Computed values

crystal, symmetry, system, theory, remark, result, experiment
In3GaS4Te2, Cm, at 6 GPa, r2SCAN, "doubtful: the average over energy may be far from the value at the Fermi level itself, and can even change the other way", DOS within ~0.2 eV of EF 0.054 states/eV per atom, -
ZrNi2Zn3, P6/mmm, -, LDA, -, calculated band-gap energy 0.00 eV, -
TiTa3Nb2Ru6, P4mm, -, PBEsol, -, calculated band-gap energy 0.00 eV, -
RbCrTe2O8, P-3, -, r2SCAN+SOC, -, net spin moment 0.25 Bohr magnetons per atom, -
RuMoNb2, "Fm-3m, cubic", -, PBEsol, -, bulk modulus B 250 GPa, -
Mn2WNb, "Fm-3m, cubic", -, r2SCAN, -, ΔEf 0.15 eV per atom, -
CGe13Si2, P3m1, -1% biaxial strain in the (0001) plane, HSE06, -, calculated band-gap energy 0.00 eV, -
AuMgCl3, "R-3, rhombohedral", -, MGGAC, doubtful, hole effective mass (harmonic mean over directions) 4.228 m_e, -
InCu3CaS4, "Ama2, orthorhombic", -, AM05, doubtful: it includes the strain energy of another functional's geometry, ΔEf -0.64 eV per atom, -
C11H15CuCl2N2O2, "P1, triclinic", under an applied pressure of 4 GPa, HSE06+D3(BJ), -, calculated band-gap energy 1.49 eV, -
Sn2AuNi3, "P3m1, trigonal", -, vdW-DF-cx, doubtful: it includes the strain energy of another functional's geometry, "E − E(P6/mmm order, 67% unlike pairs) -23.84 meV/atom", -
BaHSeI, "P63mc, hexagonal", fixed BaHSI cell, r2SCAN, -, mean nearest-neighbour (NN) spacing 2.353 Å; Se-site bond distance averaged over the first neighbor shell 1.460 Å, -
α-tellurium dioxide, "P41212, tetragonal", uniaxially strained by -2% along [001], PBEsol, -, calculated band-gap energy 2.66 eV, "unstrained TeO2 (P43212): band gap = 3.69 eV (powder, 295 K, diffuse reflectance)"
CuPtZr4, "I422, tetragonal", -1% (100) biaxial strain, HSE06, -, DOS within ~0.2 eV of EF 0.690 states/eV per atom, -
AlAuPdHf, "F-43m, cubic", -, r2SCAN, -, lattice parameter along the a axis 6.479 Å; density 12.43 g/cm3; mean nearest-neighbour (NN) spacing 2.805 Å, -
MnP-type molybdenum monoarsenide, -, "+6.75% shear, axes [001] and [010]", PBEsol+DMFT, -, largest local d moment surviving at long times in the paramagnet 0.130 μ_B; largest unscreened (instantaneous) d-shell local moment 1.762 μ_B; QP mass enhancement 1.138, -